{"formula": "Mg₂RuH₄", "sg": "Cmcm", "case": "temperature: 600, bands: hse06, doping: 20", "xc": "Boltzmann transport with scattering in proportion to the density of states (r2SCAN's bands fitted to HSE06's, with spin-orbit coupling)", "S (n-type, 10²⁰ cm⁻³, 600 K, τ ∝ 1/DOS) [uV/K]": -198, "Seebeck coefficient at 600 K and a hole concentration of 10²⁰ cm⁻³ (scattering rate proportional to the DOS) [uV/K]": 85}
{"formula": "BaSbO₂Cl", "sg": "Cmcm", "xc": "HSE06", "computed energy band gap [eV]": 4.02}
{"formula": "Ca₅Pd₆Ge₆", "sg": "Im-3m", "xc": "r2SCAN", "volume [Å3/atom]": 19.9, "measured": "volume = 19.88 Å³/atom (293 K, diffraction)"}
{"formula": "Li6ScAl2", "sg": "P-3m1", "xc": "r2SCAN", "volume [Å3/atom]": 17.1}